DFT results

Sr2CoGe (space group R3m), -1% uniaxial strain along [0001] by r2SCAN → DOS within ~0.2 eV of E_F 1.002 states/eV per atom, E_strained − E_unstrained 0.459 meV/atom, tension-positive uniaxial stress -0.441 GPa
MoPtGa (space group Cmmm) by r2SCAN → DOS within ~0.2 eV of E_F 0.526 states/eV per atom
Zr2Sn (space group P63/mmc) by r2SCAN (remark: doubtful) → DOS within ~0.2 eV of E_F 0.298 states/eV per atom
cubic perovskite BaNbO3, at 3 GPa by vdW-DF3-opt2 → DOS within ~0.2 eV of E_F 0.249 states/eV per atom
TiRh7 (space group Fm-3m), +2% biaxial strain in the (110) plane by r2SCAN+SOC (remark: doubtful: the k-mesh, or the interpolation on it, may be too coarse) → DOS within ~0.2 eV of E_F 0.907 states/eV per atom
SnSeTe (space group C2/m), +1% biaxial strain in the (100) plane, other dimensions held by LDA (remark: doubtful: the average over energy may be far from the value at the Fermi level itself, and can even change the other way) → DOS within ~0.2 eV of E_F 0.428 states/eV per atom
WNbSi3C5 (space group P3m1) by PBEsol → DOS within ~0.2 eV of E_F 0.315 states/eV per atom
TiFe3Al2 (space group P4/mmm), -3.6% biaxial strain in the (001) plane by AM05 → DOS within ~0.2 eV of E_F 0.937 states/eV per atom, spin polarization P close to the Fermi level -50.80 %, largest local spin magnetic moment μ_spin 0.921 μB
AgZnBi (space group C2/m) by r2SCAN → DOS within ~0.2 eV of E_F 0.246 states/eV per atom
FePt3 (space group R-3m), on the lattice of MoPt3 by optB88-vdW → DOS within ~0.2 eV of E_F 1.044 states/eV per atom, Fermi-surface average of v_F 4.181 10⁵ m/s, spin polarization P close to the Fermi level -5.33 %, largest local spin magnetic moment μ_spin 2.952 μB [measured: unstrained FePt3 (Pm-3m): ordered moment = 3.3 μB (for Fe, neutron diffraction)]
CoPt7 (space group Fm-3m), +2% biaxial strain in the (001) plane by LDA (remark: doubtful) → DOS within ~0.2 eV of E_F 1.478 states/eV per atom
CoBiO3 (space group Pm-3m) by LDA (VWN) → DOS within ~0.2 eV of E_F 0.788 states/eV per atom, spin polarization P close to the Fermi level -75.27 %, largest local spin magnetic moment μ_spin 1.113 μB [measured: CoBiO3 (tetragonal, P4mm): ordered moment = 2.93 μB (for Co, 300 K)]
ScZr2Au3Al3 (space group Amm2) by r2SCAN → DOS within ~0.2 eV of E_F 0.371 states/eV per atom
Ti2WRuN4 (space group P-6m2) by PBEsol → DOS within ~0.2 eV of E_F 0.512 states/eV per atom
TiCo4Ir (space group F-43m) by WC → DOS within ~0.2 eV of E_F 1.246 states/eV per atom, spin polarization P close to the Fermi level -60.07 %, largest local spin magnetic moment μ_spin 1.539 μB
Sb4SSe5 (space group C2/m) by PBEsol → DOS within ~0.2 eV of E_F 0.162 states/eV per atom
La2TaPt4Si3 (space group P-4m2), on the lattice of Ca2TaPt4Si3 by r2SCAN → DOS within ~0.2 eV of E_F 0.573 states/eV per atom, polycrystalline shear modulus in the Voigt-Reuss-Hill approximation 55.41 GPa, E_Hill 151.8 GPa, elastic stiffness coefficient c11 274.9 GPa, elastic stiffness coefficient c12 126.0 GPa, elastic stiffness coefficient c13 172.2 GPa
SbSe (space group Imm2), -4.5% biaxial strain in the (010) plane, other dimensions held by LDA → DOS within ~0.2 eV of E_F 0.126 states/eV per atom
PuGa (space group R-3m) by r2SCAN+SOC (remark: not the ground state) → DOS within ~0.2 eV of E_F 0.916 states/eV per atom, largest local spin magnetic moment μ_spin 4.274 μB, magnitude of the largest atomic orbital magnetic moment 0.901 μB
GdTe2 (gadolinium ditelluride) (space group P4/nmm), +2% uniaxial strain along [001], other dimensions held by mBEEF (remark: doubtful) → DOS within ~0.2 eV of E_F 0.219 states/eV per atom
In3BN2P2 (space group P3m1), -2.4% biaxial strain in the (0001) plane by MS1 → DOS within ~0.2 eV of E_F 0.112 states/eV per atom, E_strained − E_unstrained 12.82 meV/atom, mean in-plane normal stress in the tension-positive convention -4.683 GPa
NbWGe (space group P4/nmm) by revTPSS → DOS within ~0.2 eV of E_F 0.665 states/eV per atom
WSnS2Se2 (space group R3m), at 3 GPa by rSCAN → DOS within ~0.2 eV of E_F 0.132 states/eV per atom
ordered Hf0.5Zr0.5TaN2 (space group R3m), on the lattice of HfZrV2N4 by r2SCAN → DOS within ~0.2 eV of E_F 0.327 states/eV per atom